Benchmark for Pd (Fm-3m)

Transverse speed of sound: calculated: MACE-MPA-0 (machine-learned potential) 2.016 km/s; optB88-vdW 1.908 km/s; DFT (PBEsol) 2.091 km/s; r2SCAN+rVV10 1.95 km/s; vdW-DF-cx 2.07 km/s; DFT-LDA 2.13 km/s; rSCAN 1.893 km/s; rev-vdW-DF2 2 km/s; PW91 1.904 km/s; DFT (PBE) 1.937 km/s; LAK 1.532 km/s; BEEF-vdW 2.05 km/s; r2SCAN meta-GGA 1.88 km/s; PET-OMAD-S (machine-learned potential) 1.631 km/s | experiment: 1900 m/s, or 1.9 km/s (fcc); 1.958 km/s (298 K, quasi-isotropic); 2.005 km/s (cubic, 0 K); 1932 m/s, or 1.932 km/s (polycrystal, 293 K)
Cohesive energy: calculated: r2SCAN meta-GGA 4.1 eV/atom; r2SCAN+rVV10 4.45 eV/atom | experiment: 378 kJ/mol, or 3.92 eV per atom (atomisation enthalpy); 90 kcal/mol, or 3.9 eV per atom (298 K)
Band gap: calculated: HSE06 hybrid DFT 0.00 eV; DFT-LDA 0.00 eV; PBE+SOC 0.00 eV; PBE+D2 0.00 eV; r2SCAN meta-GGA 0.00 eV; LAK 0.00 eV; TPSS 0.00 eV; rMS-RPBEl 0.00 eV; DFT (PBEsol) 0.00 eV; GW (G₀W₀@PBEsol) 0.00 eV; DFT (PBE) 0.00 eV; rVV10 0.00 eV; SCAN 0.00 eV; PBEsol+DMFT 0.00 eV | experiment: 0 eV (a metal, no gap)
Poisson's ratio: calculated: PBE+SOC 0.38; DFT (PBE) 0.382; r2SCAN meta-GGA 0.396; MS2 0.355; WC 0.376; DFT-LDA 0.386; PBE+D3 0.379; rSCAN 0.395; DFT (PBEsol) 0.381; LAK 0.401; SevenNet-0 (machine-learned potential) 0.376; BLYP 0.394; revPBE+D3 0.373; EAM (force field) 0.383 | experiment: 0.39 (fcc, 298 K, annealed); 0.393 (polycrystal, 291 K, pure, cast); 0.394 (fcc); 0.375
Plasma energy: calculated: vdW-DF-C09 7.369 eV; vdW-DF 6.507 eV; WC 7.252 eV; vdW-DF-cx 7.322 eV; rMS-RPBEl 7.438 eV; DFT-LDA 7.51 eV; AM05 7.455 eV; SG4 7.456 eV; revPBE 7.036 eV; r2SCAN, from the optical spectrum 7.42 eV; LDA (VWN) 7.497 eV; DFT (PBE) 7.037 eV; DFT (PBEsol) 7.463 eV; r2SCAN meta-GGA 7.285 eV | experiment: 5.67 eV (from infrared Drude fit, optical); 6.5 eV (crystalline, Drude fit)
Debye temperature: calculated: vdW-DF2 203.9 K; DFT (PBEsol) 287.9 K; RPBE 249 K; r2SCAN meta-GGA 257 K; BLYP 212.5 K; SevenNet-0 (machine-learned potential) 266.1 K; CHGNet 0.3.0 (machine-learned potential) 221.8 K; DFT-LDA 296.9 K; BEEF-vdW 269 K; MS2 315 K; MEAM (force field) 279.3 K; PBE+D3 279 K; r2SCAN+rVV10 267.9 K; DFT (PBE) 262.2 K | experiment: 275 K (from elastic constants, elastic constants extrapolated to 0 K); 271 K (calorimetric, low-temperature limit); 274 K (fcc)